DFT results

We ran rVV10 on C6H10Cl4N4Sn [P-1] and found that its E_form is -0.30 eV/atom. We ran DFT (PBEsol) on tetragonal Nb2W3TiC6 [P4mm, no. 99] and found that its V/N is 10.4 Å³/atom. We ran DFT (PBEsol) on tetragonal CeCoSb2 [P4/nmm, no. 129] (+0.8% biaxial strain in the (110) plane) and found that its net magnetization is 0.20 Bohr magnetons per atom. We ran MACE-MPA-0 (machine-learned potential) on trigonal RuNi2Al3 [P-3m1, no. 164] (+1.5% biaxial strain in the (11-20) plane) and found that its strain-induced change in total energy is 5.458 meV/atom and its avg. in-plane stress (+ = tension) is 4.450 GPa. When Mo2V2C3 [R3m] (at 12 GPa) is calculated with DFT (r2SCAN), the a is 2.930 Å, the cell length c is 28.55 Å, the density ρ is 7.739 g/cc, the mean nearest-neighbour (NN) spacing is 2.056 Å, the shortest V nearest-neighbour distance is 1.991 Å and the largest V–ligand distance in the first coordination shell is 2.079 Å. We ran LDA (VWN) on cubic Pd2CuSn [Fm-3m, no. 225] and found that its density of states within about 0.2 eV of the Fermi energy is 0.398 states/eV per atom and its average electron speed at the Fermi level is 8.847 10⁵ m/s. We ran DFT (PBEsol) on cubic CaPb3 [Pm-3m, no. 221] (remark: without LO-TO splitting) and found that its ω_max(Γ) is 154 1/cm. We ran rSCAN on monoclinic Ba2BiSb3S8 [Cm, no. 8] and found that its electron effective mass m* is 0.30 m0. When SrAuBi (P63/mmc) is measured, the volume is 28.80 Å³/atom (diffraction). We ran DFT (r2SCAN) on rhombohedral SrAuBi [R3m, no. 160] and found that its V/N is 31.0 Å³/atom. When monoclinic SnHfO4 [Cc, no. 9] is calculated with SCAN, the calculated E_gap is 4.40 eV. We ran MACE-MPA-0 (machine-learned potential) on trigonal Ni4Cu5Ru3 [P3m1, no. 156] and found that its E_form is 0.26 eV/atom. We ran OFR2 on hexagonal Pt2Si3 [P63/mmc, no. 194] (-0.5% uniaxial strain along [11-20]) and found that its density of states within about 0.2 eV of the Fermi energy is 0.285 states/eV per atom.